r2SCAN meta-GGA run on HfO₆TaY (P4₂nm) finished: formation energy from the elements = -3.6 eV/atom
PET-OMAD-S (machine-learned potential) run on AlHfZn₄ (P6/mmm) finished: formation energy from the elements = -0.2 eV/atom
r2SCAN meta-GGA run on Cr₂Zn (I4/mmm) (remark: not the ground state; doubtful; without LO-TO splitting) finished: highest phonon wavenumber at q = 0 (without LO–TO splitting) = 312 cm-1
MACE-MPA-0+D3(BJ) (machine-learned potential) run on As₄Rh₄SSe₃ (Cm) finished: atomic volume = 18 Å³ per atom
DFT-LDA run on TiPtS2Se2 (P-3m1), at 3 GPa finished: atomic volume = 18 Å³ per atom
DFT-LDA run on spinel MgO₄V₂ (remark: not the ground state) finished: average DOS within approximately ±0.4 eV of the Fermi level = 0.718 states/eV per atom, spin polarisation near the Fermi level = 55.45 %, maximum local spin moment = 1.329 μB; vs observed: ordered moment 0.47 μB (for V, the component along c, at a low temperature, by neutron diffraction, on a single crystal)
v2-sregTM run on GaVZn₂ (C2/m) finished: average DOS within approximately ±0.4 eV of the Fermi level = 0.358 states/eV per atom
r2SCAN meta-GGA run on MoPt₄Ta (Pmmm) (remark: without LO-TO splitting) finished: highest phonon wavenumber at q = 0 (without LO–TO splitting) = 193 cm-1
DFT (PBEsol) run on CdCu₂S₄Ti (I-42m), -1.5% strain applied along the [100] axis finished: E_strain = 0.486 meV/atom, uniaxial stress (tension positive) = -0.525 GPa
DFT (PBEsol) run on As₂Ga₄PSb (R3m) finished: bulk modulus B0 = 66 GPa
r2SCAN+D3(BJ)-ATM run on α-rubidium azide (I4/mcm) finished: formation energy from the elements = -0.2 eV/atom; vs observed: formation enthalpy -0.29 kJ/mol
vdW-DF3-opt1 run on Ag3Al2GaSe6 (C2) finished: directionally averaged hole effective mass (harmonic mean) = 0.148 m_e
DFT (PBEsol) run on BeCd₄Se₃Te₂ (Imm2), at 2 GPa finished: calculated min. direct gap = 0.592 eV
DFT (PBEsol) run on Rb2AuI (P4/mmm) finished: stiffness matrix element C13 = 7.50 GPa, stiffness matrix element C33 = 27.35 GPa, stiffness matrix element C44 = 7.69 GPa, Poisson's ratio (Voigt–Reuss–Hill average) = 0.248, aggregate compressional wave velocity VP = 2.175 km s⁻¹, transverse wave speed cT in a polycrystalline solid = 1.258 km s⁻¹
HSE06 hybrid DFT run on SrIrZn2 (R3m), -4.5% biaxial strain in the (0001) plane finished: average DOS within approximately ±0.2 eV of the Fermi level = 0.279 states/eV per atom, average Fermi velocity = 5.525 10⁵ m/s, E_strain = 62.54 meV/atom, ⟨σ∥⟩ (tension positive) = -9.702 GPa
TPSS run on ordered Si₀.₆₂₅Ge₀.₃₇₅ (P1) (remark: doubtful: it includes the strain energy of another functional's geometry) finished: mixing enthalpy (reference states: Si and Ge, both in space group Ia-3) = 29.34 meV/atom
MACE-MPA-0 (machine-learned potential) run on BiLaO₆Rh (P312) finished: stiffness matrix element C44 = 44.13 GPa, Poisson's ratio (Voigt–Reuss–Hill average) = 0.352, aggregate compressional wave velocity VP = 4.929 km s⁻¹, transverse wave speed cT in a polycrystalline solid = 2.353 km s⁻¹, Debye temperature from elastic constants = 320.9 K
HSE06+BSE run on Ca2VAsO7 (Cm), +0.5% uniaxial strain along [100] finished: binding energy of the first direct exciton = 2.558 eV, excitation energy of the lowest-lying bright excitonic state = 3.452 eV, n_BSE(589 nm) = 1.873
HSE06 hybrid DFT run on In2SeBr3Cl (Fmm2) finished: calculated band-gap energy = 2.1 eV
SevenNet-0 (machine-learned potential) run on BeO₄Zn₃ (I-42m), at 2.5 GPa (remark: without LO-TO splitting) finished: highest phonon wavenumber at q = 0 (without LO–TO splitting) = 656 cm-1
DFT (PBEsol) run on AlNb₂O₈Sc (P2) finished: directionally averaged hole effective mass (harmonic mean) = 1.890 m_e, polycrystalline shear modulus in the Voigt-Reuss-Hill approximation = 72.02 GPa, Young's modulus E in the Hill approximation = 192.5 GPa, highest zone-center phonon frequency of the computed cell = 814.0 cm-1, enthalpy of mixing ΔH_mix from the P2/c end members ScNbO₄ and AlNbO₄ = 18.20 meV/atom, Poisson's ratio (Voigt–Reuss–Hill average) = 0.337
DFT (PBEsol) run on InLaO (P4/nmm) finished: formation energy from the elements = -2.1 eV/atom
PBEsol+D3(BJ)+SOC run on NiAs-type barium oxide (P6₃/mmc), -2.4% strain applied along the [1-100] axis finished: atomic volume = 19 Å³ per atom
HISS run on AlBGaSb₃ (Cm) (remark: doubtful) finished: calculated band-gap energy = 0.4 eV